formula, symmetry, case, functional, remark, result, observed
LaIr2In2, I4/mmm, -, MACE-MPA-0 (machine-learned potential), -, lowest zone-center optical phonon frequency (negative if imaginary) -39.86 cm^-1, -
Ag2GaBSe3S, P1, -, r2SCAN, -, nearest-neighbor distance averaged over Se atoms 2.085 Å, -
Sc2HfTe4, Cmmm, -, AM05, -, density of electronic states g(E) within roughly 0.2 eV on either side of the Fermi level 0.602 states/eV per atom, -
Ba3Sc2Cu2O5S2, I4/mmm, "uniaxial strain ∥ [001]: -2.25%, transverse dimensions constant", HSE06, -, computed E_gap 2.96 eV, "unstrained Ba3Sc2Cu2O5S2 (I4/mmm): band gap 3.24 eV (powder, diffuse reflectance)"
La3YC8, Immm, -, HSE06, -, volume 16.2 Å^3/atom, -
orthorhombic barium silicide, -, "(010) biaxial strain, ε = +0.8%", PBEsol0, -, computed minimum direct energy gap 2.116 eV, "BaSi2 (Pnma): smallest direct gap 1.39 eV (film, 500 nm, 295 K, direct absorption edge from photocurrent spectrum)"
B1 gallium mononitride, -, -, WC, -, computed E_gap 0.49 eV, "GaN (2H, P63mc): band gap 3.4 eV"
InGaSTe, P1, -, AFQMC, -, energy of cohesion 3.221 eV per atom, -
Cs2KTlCl6, Fm-3m, -, PBEsol, -, volume 33.2 Å^3/atom, -
InGa2B2As5, R3m, -, SCAN+rVV10, -, computed E_gap 0.00 eV, -
ScZrCu4Ga2, P-6m2, -, HSEsol, -, computed E_gap 0.00 eV, -
BaPt, P63/mmc, -, r2SCAN, -, volume 30.5 Å^3/atom, "volume 30.01 Å³/atom (293 K, diffraction)"
ZnNbF6, P312, -, r2SCAN, -, formation energy from the elements -2.92 eV per atom, -
ordered AuBr1.5Cl0.5, Pm, -, BEEF-vdW, -, volume 33.7 Å^3/atom, -
BaSr3Ca4Sb4, Amm2, -, HSE06, doubtful, hole effective mass m_h* harmonically averaged over directions 1.457 m_0, -
In4AlPAs4, R3m, -, HSE06, -, lowest zone-center optical phonon frequency (negative if imaginary) 36.22 cm^-1, -
BiScSb2S6, R3m, -, M08-HX, -, computed minimum direct energy gap 3.352 eV, -
BaMgAl3, I-4m2, uniaxially strained by +1% along [100], SevenNet-l3i5 (machine-learned potential), -, lowest zone-center optical phonon frequency (negative if imaginary) 83.85 cm^-1, -
B11 TiAg, P4/nmm, -, r2SCAN, doubtful, density of electronic states g(E) within roughly 0.2 eV on either side of the Fermi level 0.497 states/eV per atom; ⟨v_F⟩ 2.739 10⁵ m/s, -
Nb2Ti2CN, Pm, -, PBEsol, doubtful: it relaxed to a cell whose proportions differ from the given one's by over 8%, polycrystalline longitudinal sound velocity 7.429 km/s; shear sound speed (polycrystalline) 4.023 km/s; Debye temperature from elastic constants 568.8 K, -
ordered Ga0.75Al0.25Sb, Amm2, -, evGW@r²SCAN, -, computed E_gap 1.14 eV, -
Ba2FeTaO6 (barium iron tantalate), Fm-3m, -, HSE06+BSE, not the ground state, electron–hole binding energy of the lowest direct excitonic state 0.505 eV; n(589 nm) with excitonic effects 2.361, -
InAlGa2As4, Amm2, -, DD-r²SCANH, -, computed minimum direct energy gap 1.286 eV, -
1T-PdSe2, P-3m1, -, HSE06+D3(BJ), -, density of electronic states g(E) within roughly 0.2 eV on either side of the Fermi level 0.306 states/eV per atom; ⟨v_F⟩ 5.949 10⁵ m/s, -